DFT results

Ga₅P₂As₃ (I4̄m2, no. 119), ε_biax = -1.6% in the (001) plane; DFT (LDA); perpendicular strain ε⊥ along the (001) normal 1.456 %
zirconium titanate (Cmmm, no. 65), +3% [001] uniaxial strain; PBE0; calculated smallest direct gap 4.636 eV [observed: unstrained ZrTiO4 (alloy, Pbcn): band gap = 3.65 eV (diffuse reflectance at room temperature)]